Calculated properties

[optB86b-vdW] Si6HBr [R3m]: mean atomic volume = 20.9 Å3/atom
[HSE06] orthorhombic PdCl2 [Cccm]: theoretical smallest valence-to-conduction band separation at the same k-point = 1.02 eV
[a study of an altermagnet's splitting in HSE06 (with r2SCAN+U's k-mesh correction)] rhombohedral NiCO3 [R-3c]: mean altermagnetic spin-splitting energy calculated with the HSE06 hybrid functional = 0.068 eV
[r2SCAN] tetragonal ScPd6Be [P4/mmm]: mean atomic volume = 14.7 Å3/atom
[r2SCAN+D4] rhombohedral Au3IrI6 [R-3]: total magnetic moment per atom = 0.00 μB per atom
[r2SCAN] tetragonal WCo7P2 [I4/mmm]: formation energy with respect to competing phases = 68 meV atom⁻¹, DOS at EF = 0.48 per eV per atom
[r2SCAN+rVV10] BaLa2ZnS5 [I4/mcm]: total magnetic moment per atom = 0.00 μB per atom
[r2SCAN+rVV10] TiSiAs [P4/nmm]: total magnetic moment per atom = 0.00 μB per atom
[r2SCAN] hexagonal TiCoGe [P-62m]: bulk modulus = 168 GPa
[r2SCAN+rVV10] tetragonal RbGd2GaS5 [I4/mcm]: theoretical energy gap = 1.06 eV
[r2SCAN] LaCo2As2 [I4/mmm], no spin: shear modulus = 46 GPa, modulus of elasticity = 122 GPa
[r2SCAN+rVV10] K2FeAuCl6 [P21/c]: total magnetic moment per atom = 0.00 μB per atom
[r2SCAN] Sc2Fe17 [R-3m]: largest atomic magnetic moment = 2.90 μ_B, μ0M = 1.99 T, absolute DOS spin polarization at EF = 40 %, energy gain of the FM state over the most stable alternative spin configuration = 123 meV per magnetic atom
[G0W0 with the Bethe-Salpeter equation (from r2SCAN)] triclinic CaBeSiO4 [P1]: theoretical optical gap E_opt from G_0W_0 plus the Bethe-Salpeter equation = 7.72 eV, lowest direct exciton energy (G0W0+BSE) = 7.79 eV, theoretical excitonic binding energy entering the optical bandgap = 0.76 eV
[HSE06] tetragonal KZrF5 [P4/mmm]: mean atomic volume = 19.6 Å3/atom [measured: KZrF5 (P-1): volume = 13.64 Å³/atom (293 K, diffraction)]
[HSE06] trigonal Sn2Ge5Te2I10 [P-3m1]: theoretical smallest valence-to-conduction band separation at the same k-point = 1.27 eV
[PBEsol] orthorhombic RhO(OH) [Pmn21]: mean atomic volume = 8.1 Å3/atom
[PBE] LiSrSeI [P63mc]: theoretical smallest valence-to-conduction band separation at the same k-point = 3.32 eV
[r2SCAN] orthorhombic LiAlS2 [Pna21]: heat of formation = -1.48 eV/atom
[r2SCAN] hexagonal YNiZn4 [P-6m2]: theoretical energy gap = 0.00 eV
[DD-r2SCANH with spin-orbit coupling] Rb2PO3F [Pnma]: theoretical energy gap = 9.11 eV
[r2SCAN] LuNiAlSi2 [I-4m2]: total magnetic moment per atom = 0.00 μB per atom
[HSE06] AgCd2GaS4 [Pmn21]: heat of formation = -0.71 eV/atom
[PBE] monoclinic Lu3S4I [Cc]: heat of formation = -1.84 eV/atom